[LDA] B2 Ce1 Co3 (#191), +3% (0001) biaxial strain: near-Fermi-level density of states (DOS, window half-width ≈ 0.2 eV) = 0.799 states/eV per atom
[LDA] K2TaBr6 (Fm-3m): near-Fermi-level density of states (DOS, window half-width ≈ 0.2 eV) = 0.736 states/eV per atom
[r2SCAN] B4 Co1 Cu1 Fe2 (#44), -1.6% strain applied along the [100] axis: near-Fermi-level density of states (DOS, window half-width ≈ 0.2 eV) = 0.420 states/eV per atom, spin polarization ratio near the Fermi energy = -23.25 %, largest atomic spin magnetic moment = 1.226 Bohr magnetons
[rSCAN] Hf2VRu (P4/mmm) (remark: not the ground state): near-Fermi-level density of states (DOS, window half-width ≈ 0.2 eV) = 0.536 states/eV per atom, ⟨vF⟩ = 3.163 10⁵ m/s, spin polarization ratio near the Fermi energy = -60.18 %, largest atomic spin magnetic moment = 2.038 Bohr magnetons
[r2SCAN] Fe1 In2 (#70) (remark: not the ground state): near-Fermi-level density of states (DOS, window half-width ≈ 0.2 eV) = 0.539 states/eV per atom, spin polarization ratio near the Fermi energy = -30.42 %, largest atomic spin magnetic moment = 2.550 Bohr magnetons
[r2SCAN] F4 Gd3 Se2 (#139) (remark: doubtful: the run may have ended in a false, metastable or unconverged electronic or spin state): near-Fermi-level density of states (DOS, window half-width ≈ 0.2 eV) = 1.606 states/eV per atom, spin polarization ratio near the Fermi energy = -94.46 %, largest atomic spin magnetic moment = 6.903 Bohr magnetons
[r2SCAN] Nb1 Rh2 Zn1 (#139), strained +5.4% in shear between [001] and [110]: near-Fermi-level density of states (DOS, window half-width ≈ 0.2 eV) = 0.359 states/eV per atom, ⟨vF⟩ = 5.747 10⁵ m/s, energy relative to the unstrained structure = 14.42 meV atom⁻¹, shear stress component = 5.831 GPa
[optPBE-vdW] CaMg (Pnma): near-Fermi-level density of states (DOS, window half-width ≈ 0.2 eV) = 0.759 states/eV per atom
[vdW-DF-cx] Pt1 Se6 Ti1 V1 (#8): near-Fermi-level density of states (DOS, window half-width ≈ 0.2 eV) = 0.339 states/eV per atom, spin polarization ratio near the Fermi energy = 77.11 %, largest atomic spin magnetic moment = 1.236 Bohr magnetons
[SOGGA] In2 Ta3 Zr3 (#107): near-Fermi-level density of states (DOS, window half-width ≈ 0.2 eV) = 0.778 states/eV per atom
[rev-vdW-DF2] Pd1 Ta1 Te4 (#8), -0.5% (100) biaxial strain: near-Fermi-level density of states (DOS, window half-width ≈ 0.2 eV) = 0.553 states/eV per atom, energy relative to the unstrained structure = 0.434 meV atom⁻¹, mean in-plane stress σ∥ (positive = tensile) = -0.507 GPa
[optPBE-vdW] Ir3Fe (P63/mmc) (remark: not the ground state): near-Fermi-level density of states (DOS, window half-width ≈ 0.2 eV) = 1.251 states/eV per atom, spin polarization ratio near the Fermi energy = 40.63 %, largest atomic spin magnetic moment = 2.280 Bohr magnetons
[LAK] L12 Mn3Ge, +1.6% (111) biaxial strain: near-Fermi-level density of states (DOS, window half-width ≈ 0.2 eV) = 0.947 states/eV per atom, ⟨vF⟩ = 3.166 10⁵ m/s, spin polarization ratio near the Fermi energy = -29.11 %, largest atomic spin magnetic moment = 3.463 Bohr magnetons; vs lab value: unstrained Mn3Ge (Pm-3m): ordered moment = 0.87 μB (powder, for Mn, saturation magnetisation per Mn)
[PBEsol] Hg3 Se2 Sn1 Te2 (#123), keeping the Pb3SnSe2Te2 lattice: near-Fermi-level density of states (DOS, window half-width ≈ 0.2 eV) = 0.508 states/eV per atom
[PBEsol] Ag1 Hg1 Ni2 Sc4 (#166): near-Fermi-level density of states (DOS, window half-width ≈ 0.2 eV) = 0.745 states/eV per atom, VRH shear modulus G = 32.16 GPa, VRH Young's modulus = 87.49 GPa, elastic stiffness c11 = 149.2 GPa, elastic stiffness c12 = 84.65 GPa, elastic stiffness c13 = 79.78 GPa
[r2SCAN] C3 In2 Zr5 (#166): near-Fermi-level density of states (DOS, window half-width ≈ 0.2 eV) = 0.242 states/eV per atom
[rev-vdW-DF2] Mg1 Pd1 Pt4 Sb1 (#123): near-Fermi-level density of states (DOS, window half-width ≈ 0.2 eV) = 0.376 states/eV per atom
[MS2] Ir1 Ta2 (#139): near-Fermi-level density of states (DOS, window half-width ≈ 0.2 eV) = 0.920 states/eV per atom, ⟨vF⟩ = 3.881 10⁵ m/s
[PBEsol] AuCuIn2 (P3m1): near-Fermi-level density of states (DOS, window half-width ≈ 0.2 eV) = 0.401 states/eV per atom
[r2SCAN] beta1-Cu3Al (Fm-3m), -0.5% uniaxial strain along [111]: near-Fermi-level density of states (DOS, window half-width ≈ 0.2 eV) = 0.253 states/eV per atom, ⟨vF⟩ = 12.30 10⁵ m/s, energy relative to the unstrained structure = 0.330 meV atom⁻¹, uniaxial normal stress (compression negative) = -1.487 GPa
[LDA (VWN)] Fe4 Re1 V1 (#216), +2% (001) biaxial strain: near-Fermi-level density of states (DOS, window half-width ≈ 0.2 eV) = 1.397 states/eV per atom, spin polarization ratio near the Fermi energy = 24.49 %, largest atomic spin magnetic moment = 0.930 Bohr magnetons
[LDA] BiVCl6 (R-3), +2% uniaxial strain along [0001]: near-Fermi-level density of states (DOS, window half-width ≈ 0.2 eV) = 0.741 states/eV per atom, spin polarization ratio near the Fermi energy = 100 %, largest atomic spin magnetic moment = 1.747 Bohr magnetons, energy relative to the unstrained structure = 1.257 meV atom⁻¹, uniaxial normal stress (compression negative) = 0.888 GPa
[LDA] Co1 Mn3 Sn4 (#123): near-Fermi-level density of states (DOS, window half-width ≈ 0.2 eV) = 0.762 states/eV per atom, spin polarization ratio near the Fermi energy = -20.90 %, largest atomic spin magnetic moment = 3.434 Bohr magnetons
[r2SCAN] Co6 Rh1 Ru1 (#25), +2% biaxial strain in (001), no Poisson relaxation: near-Fermi-level density of states (DOS, window half-width ≈ 0.2 eV) = 0.979 states/eV per atom, spin polarization ratio near the Fermi energy = -36.50 %, largest atomic spin magnetic moment = 1.942 Bohr magnetons
[MS1] B1 Hf4 P3 (#221), P = 3 GPa: near-Fermi-level density of states (DOS, window half-width ≈ 0.2 eV) = 0.335 states/eV per atom
[r2SCAN] Ru2PtNiSi4 (Amm2): near-Fermi-level density of states (DOS, window half-width ≈ 0.2 eV) = 0.462 states/eV per atom
[PBEsol+SOC] Bi2 Cu1 U1 (#129) (remark: not the ground state): near-Fermi-level density of states (DOS, window half-width ≈ 0.2 eV) = 1.534 states/eV per atom, largest atomic spin magnetic moment = 1.855 Bohr magnetons, maximum absolute m_orb over all atomic sites = 3.041 Bohr magnetons
[LDA] Ba1 Ga5 Ir2 (#71): near-Fermi-level density of states (DOS, window half-width ≈ 0.2 eV) = 0.432 states/eV per atom
[LDA (VWN)] Co6 Cr1 V1 (#187): near-Fermi-level density of states (DOS, window half-width ≈ 0.2 eV) = 0.975 states/eV per atom
[OFR2] Cu1 Hf1 Sn1 (#186) (remark: doubtful: the k-mesh, or the interpolation on it, may be too coarse): near-Fermi-level density of states (DOS, window half-width ≈ 0.2 eV) = 0.377 states/eV per atom
[rVV10] Ag1 Au3 Cr2 Pt2 (#69): near-Fermi-level density of states (DOS, window half-width ≈ 0.2 eV) = 0.647 states/eV per atom, spin polarization ratio near the Fermi energy = 80.43 %, largest atomic spin magnetic moment = 3.559 Bohr magnetons
[optB88-vdW] Au5 Co1 Fe1 Pt1 (#25): near-Fermi-level density of states (DOS, window half-width ≈ 0.2 eV) = 0.652 states/eV per atom, spin polarization ratio near the Fermi energy = -53.31 %, largest atomic spin magnetic moment = 2.938 Bohr magnetons